compound  symmetry  system  experimental value  method  remark  result
Mn3TeO6  R-3  under biaxial strain of -1.5% in the (11-20) plane  -  DFT (PBEsol)  not the ground state  maximum atom-resolved spin moment 4.433 Bohr magnetons; strain energy 3.361 meV per atom; ⟨σ∥⟩ (tension positive) -2.863 GPa
Ga5AlN6  P3m1  -  -  GFN1-xTB (tight binding)  -  incompressibility 97 GPa
Hf3Nb2O10  I4/mmm  under biaxial strain of -1.2% in the (001) plane  -  DFT (PBEsol)  doubtful: the average over energy may be far from the value at the Fermi level itself, and can even change the other way  N(E) within ~0.4 eV of EF 0.531 states/eV per atom
Al4HfZrC5  R3m  under biaxial strain of +3% in the (0001) plane  -  SevenNet-0 (machine-learned potential)  -  strain energy 27.02 meV per atom; ⟨σ∥⟩ (tension positive) 11.25 GPa
SnHfO2S  P4/mmm  at a pressure of 6 GPa  -  DFT (PBEsol)  -  electron effective mass m* 0.10 m0
Na2SO4  Cmcm  -  Na2SO4 (thenardite, Fddd): highest zone-centre phonon = 1154 cm⁻¹ (Raman spectroscopy)  DFT (PBE)  without LO-TO splitting  maximum zone-center phonon frequency (no LO-TO splitting) 1145 cm⁻¹
VW2N3  Amm2  [010], [100] shear strain component = +6.75%  -  DFT (PBE)  -  calculated electronic band gap 0.00 eV
LuScSi2O7  C2  +1.8% shear strain between [010] and [001]  -  MACE-MPA-0 (machine-learned potential)  -  strain energy 0.974 meV per atom; shearing stress (τ) 1.411 GPa
Pt5ZnSi  P4/mmm  -  -  MACE-MPA-0 (machine-learned potential)  without LO-TO splitting  maximum zone-center phonon frequency (no LO-TO splitting) 349 cm⁻¹
calcite-type NiCO3  -  under biaxial strain of +0.5% in the (0001) plane  NiCO3 (R-3c): ordered moment = 1.9 μB (for Ni, at 4.5 K, by neutron diffraction, on a powder)  WC  -  maximum atom-resolved spin moment 1.547 Bohr magnetons
Mo2PtAg  Pmm2  uniaxial [010] strain of -2.4%  -  DFT-LDA  -  d_max from Ag to its first coordination shell 2.847 Å; strain averaged over the two transverse directions 0.682 %
dhcp Cu  -  -  Cu (Fm-3m): volume = 11.58 Å³/atom (diffraction)  r2SCAN meta-GGA  -  atomic volume 11.4 Å3/atom